* SrZn2P2(11-20) (P-3m1), film 8.1 angstroms in thickness: HSE06 calculated minimum direct energy gap 1.919 eV [expt.: bulk SrZn2P2 (P-3m1): smallest direct gap 1.89 eV (powder, diffuse reflectance)]
* CdPbAsP(010) (Cc), film 8.6 angstroms in thickness: PBEsol calculated minimum direct energy gap 0.483 eV
* lanthanum(III) sulfide(010) (C2/m), film 12.6 angstroms in thickness: HSE06 calculated minimum direct energy gap 3.288 eV [expt.: bulk La2S3 (γ, Th3P4-defect structure, I-43d): optical gap 2.8 eV]
* MgSbSe2I (C2/m), (100) surface, 6.6 Å film: HSE06 calculated minimum direct energy gap 1.626 eV
* CsH2N (P21/m): TASK calculated minimum direct energy gap 4.465 eV
* Ba4PbAt4, (001) thin film, ~11 Å thick, indexed on the ordered crystal's axes: HSE12 calculated minimum direct energy gap 0.966 eV
* chalcopyrite CuBSe2(110), film 5.6 angstroms in thickness: HISS calculated minimum direct energy gap 2.322 eV
* MgSnPAs(010) (Cc), film 12.7 angstroms in thickness: HSE06 calculated minimum direct energy gap 1.895 eV
* α-rhombohedral boron(10-11), film 4.0 angstroms in thickness: HSE06 calculated minimum direct energy gap 0.740 eV [expt.: B (amorphous): smallest direct gap 2.08 eV (298 K, onset of direct absorption, tentative assignment, 0.37 um film, optical absorption)]
* BaMgAsH (P4/nmm), (101) surface, 11.9 Å film: HSE06 calculated minimum direct energy gap 2.229 eV
* ordered MoS0.6Se1.4 (Cm), 2D sheet, number of layers: 2: r2SCAN+D3(BJ) calculated minimum direct energy gap 1.564 eV
* tellurium dioxide (Fdd2): r2SCAN+D4 calculated minimum direct energy gap 4.423 eV [expt.: TeO2 (alpha-TeO2 (paratellurite), P41212): smallest direct gap 3.79 eV (powder, diffuse reflectance spectroscopy)]
* SrAgO2 (C2/m): LDA calculated minimum direct energy gap 0.877 eV
* CsSnS3 (P-1): PBEsol calculated minimum direct energy gap 1.791 eV [expt.: band gap 2.44 eV (triclinic)]
* TlCuS (P4/nmm): HSE06 calculated minimum direct energy gap 1.568 eV
* K2Na2ThO4(001) (C2/m), film 21.3 angstroms in thickness: HSE06 calculated minimum direct energy gap 2.656 eV